DFT results

With AM05, we obtain for wurtzite AlP (112̄0) (slab thickness = 5.8 Å) an EA of 4.40 eV. With r²SCAN+SOC, we obtain for GeSb2Te4 [R-3m] a density of electronic states g(E) within roughly 0.4 eV on either side of the Fermi level of 0.432 states/eV per atom. With PBEsol, we obtain for chalcopyrite AlCuTe₂ an average volume per atom of 26.9 Å³ per atom. With PBE+D3(BJ), we obtain for a freestanding sheet of MoWTe₄ [Pmn2₁] (1 ML) an energy of cleavage of 0.57 J/m^2. Calculations on CoW₂B₂ (100) [Immm] (slab thickness = 7.9 Å) with PBEsol yield a surface energy per unit area of 4.25 J/m^2. Calculations on V₃Nb [Fm3̄m] with PET-OMAD-S (machine-learned potential) yield a highest phonon frequency at q = 0 for the cell used in the calculation of 262.9 cm-1 and a ΔE_mix vs. Im3̄m V and Im3̄m Nb of 46.51 meV atom⁻¹. With vdW-DF-cx, we obtain for cadmium replacing indium (Cd_In) in Ga₂AlInO₆ [R3] (1/4 substitution) a total magnetization of the cell of 1 μB and a maximum site-projected spin moment of 0.103 μB. Calculations on InAlCu₂Se₄ [I4̄] with PET-OMAD-S (machine-learned potential) yield a Debye temperature from elastic constants of 243.6 K. With PET-OMat-S (machine-learned potential), we obtain for ZnCrTe₂ (112̄0) [R3̄m] (slab thickness = 5.9 Å) (remark: not the ground state) a surface energy per unit area of 0.49 J/m^2. Calculations on B2 RuZr with PBE yield a cell parameter a of 3.269 Å. As measured, it has a = 3.253 Å (diffraction). Calculations on rock salt AlAs (001) [Fm3̄m] (slab thickness = 7.9 Å) with PBE yield a workfunction of 4.72 eV. Calculations on a neutral O interstitial in RuO2 [P42/mnm] (24-atom cell) with r2SCAN yield a density of electronic states g(E) within roughly 0.4 eV on either side of the Fermi level of 0.574 states/eV per atom. With WC, we obtain for IrNbTa₂ [Fm3̄m] a calculated electronic band gap of 0.00 eV. Calculations on PdCs₂I₆ (100) [I4/mmm] (slab thickness = 18.5 Å) with r2SCAN yield an IP of 6.17 eV. Calculations on a neutral silicon vacancy (V_Si) (site 1 of 3) in Ge₃Si₃N₈ [Pm] (periodic cell with 28 atoms) with PBE+D3(BJ) yield a total magnetization of the cell of 3.996 μB and a maximum site-projected spin moment of 0.627 μB. Calculations on orthorhombic NiSi (001) [Pnma] (slab thickness = 11.2 Å) with LDA yield a workfunction of 4.50 eV. Experiment gives NiSi (Pnma) a work function of 4.84 eV (approximate value). With PBE, we obtain for hexagonal Na₃P (0001) [P6₃/mmc] (slab thickness = 13.3 Å) a calculated E_g (direct) of 0.468 eV. With LDA, we obtain for Ga₂Sc₃N₅ (100) [C2/m] (slab thickness = 7.0 Å) an IP of 5.02 eV. Calculations on a neutral zirconium vacancy (V_Zr) in TiZrGe₂O₈ [Immm] (48-atom host supercell, chemical potentials taken from the elemental phases) with LDA (remark: doubtful: it includes the strain energy of another functional's geometry) yield a formation energy of 16.54 eV. Calculations on nitrogen replacing oxygen (N_O) (site 2 of 4) in TaYO₄ [P2₁] (1/16 substitution) with PBEsol yield a total magnetization of the cell of 1 μB and a maximum site-projected spin moment of 0.729 μB. With r2SCAN, we obtain for a freestanding sheet of Mo₂W₂SeS₃Te₄ (remark: doubtful) an IP of 5.83 eV. With SevenNet-0+D3(BJ) (machine-learned potential), we obtain for a neutral Se vacancy in MoSSe [P-6m2] (24-atom cell, from the pure elements) a formation energy of 2.62 eV. Calculations on Au₃Ag [Pm3̄m] with LDA yield an average volume per atom of 16.5 Å³ per atom. With r2SCAN, we obtain for SnHfO₄ (010) [Pnc2] (slab thickness = 9.8 Å) an average nearest-neighbor distance ⟨d_NN⟩ of 2.001 Å, an extent of the slab's atomic coordinates along the surface normal of 9.426 Å and a separation of the closest pair of atoms of 1.921 Å. With LDA, we obtain for arsenic replacing silicon (As_Si) in Ni₃CoSi₈ [Pm3̄m] (6.25% As-doped) a density of electronic states g(E) within roughly 0.4 eV on either side of the Fermi level of 0.231 states/eV per atom. With revPBE, we obtain for InAl₅As₆ (010) [Cm] (slab thickness = 6.1 Å) an EA of 4.81 eV. With PBEsol, we obtain for a freestanding sheet of GeS an IP of 5.02 eV. With PBE, we obtain for boron replacing gallium (B_Ga) (site 1 of 2) in GaAlP₂ [P4̄m2] (1/6 substitution) a cell parameter a of 3.835 Å, a lattice constant c of 16.28 Å, an average distance from the dopant site to its 4 nearest neighbors of 2.061 Å and a relative change in volume per atom of -4.331 %. Calculations on InScO₃ [R32] with PBE yield a cell parameter a of 5.465 Å, a lattice constant c of 14.66 Å, a crystal density of 5.457 g/cm³, an average nearest-neighbor distance ⟨d_NN⟩ of 2.118 Å and a mean separation ⟨d⟩ between indium and its 6 closest neighbors of 2.223 Å. With rev-vdW-DF2, we obtain for a freestanding sheet of Bi₂S₃ [R3̄m] (1 ML) a calculated electronic band gap of 1.11 eV. Measurements on bulk Bi2S3 (orthorhombic, Pnma) find a band gap of 1.25 eV. Calculations on NbTaLiNaO₆ [R3] with SevenNet-0 (machine-learned potential) yield a Debye temperature from elastic constants of 432.4 K. Calculations on the (10-10) surface of NaLi2H3 [P-3m1] (7.9 Å film) with PBEsol yield a surface energy per unit area of 0.76 J/m^2.